- AgLaO$_{2}$ [No. 166]: PBEsol C33 196.4 GPa, C44 8.58 GPa, ν$_{H}$ 0.390
- La$_{2}$Fe$_{2}$Ag [No. 65]: MACE-MPA-0 (machine-learned potential) lowest q = 0 optical phonon frequency ν$_{opt}$ (minus sign if imaginary) 55.05 cm-1
- Mo3RuIrPt [Amm2], -1.2% uniaxial strain along [001]: PBEsol volume 14.5 Å³/atom
- Cd$_{2}$Zn$_{4}$STe$_{2}$Se$_{3}$ [No. 8], biaxially strained by -3% in the (001) plane: HSE06 (remark: doubtful: two programs disagree under PBEsol) elastic strain energy 17.26 meV per atom
- Ba$_{2}$SrFeO$_{6}$ [No. 225]: PET-OMat-S (machine-learned potential) G$_{H}$ 42.59 GPa, Young's modulus (Voigt–Reuss–Hill average) 111.6 GPa, C11 197.5 GPa, C12 47.98 GPa, C44 28.68 GPa, ν$_{H}$ 0.310
- Ba2Si3O8 [P21], -0.75% biaxial strain in the (001) plane: rigid-ion Morse (force field) volume 15.9 Å³/atom [measured: unstrained Ba2Si3O8 (P21): volume = 15.67 Å³/atom (diffraction)]
- CsTmS2 [P63/mmc]: HSE12s max. atomic spin moment m$_{s}$ 1.971 μB
- Ca$_{5}$PdCu$_{4}$ [No. 123], keeping the Ca$_{5}$PdAg$_{4}$ lattice: r²SCAN average DOS within approximately ±0.2 eV of the Fermi level 0.599 states/eV per atom
- Ca$_{4}$MgTe$_{4}$S [No. 71]: GW (G₀W₀@r2SCAN) computed lowest direct bandgap 3.226 eV
- W$_{3}$Mo$_{5}$ [No. 44]: HSE06 formation energy 0.00 eV per atom
- GaAl$_{5}$P$_{5}$As [No. 156], -3.6% equibiaxial strain in (0001), other strain components zero: HSE06 conduction-band effective mass 0.31 m_0
- FeAs$_{3}$O$_{7}$ [No. 20]: AM05 (remark: not the ground state) volume 11.0 Å³/atom